Simulation summary

Ir8La16MnNi7O48 (P-1, no. 2)
functional: r2SCAN+U
modulus of rigidity: 54 GPa
modulus of elasticity in tension: 145 GPa

K2ZrTe3 (P21/m)
functional: HSE06 hybrid DFT
calculated bandgap energy: 1.26 eV

Ba3CrO6 (Cmc2_1, no. 36)
functional: r2SCAN, of the electrons alone, at long wavelengths
linear birefringence: 0.233
refractive index n: 1.997

Fe8Mn (I4/mmm, no. 139), (310) surface
functional: r2SCAN meta-GGA
work function Φ: 4.02 eV

KErW2O8 (C2/c)
functional: HSE06 hybrid DFT
remark: 4f levels left out
calculated minimum direct band gap: 5.15 eV

Cd4ZnO5 (R3m), interstitial Na
functional: r2SCAN meta-GGA
remark: may include the filling of a band, with the framework broken
Na binding energy (one added atom): 1.41 eV

CaCu5-type LaNi5
functional: r2SCAN meta-GGA
cell volume per atom: 14.0 Å3/atom
experiment: volume 14.46 Å³/atom (diffraction)

AgKSn3 (I4mm, no. 107), neutral Sn vacancy defect (Vac_Sn)
functional: r2SCAN+rVV10
total magnetic moment change ΔM upon vacancy formation: 0.00 μ_B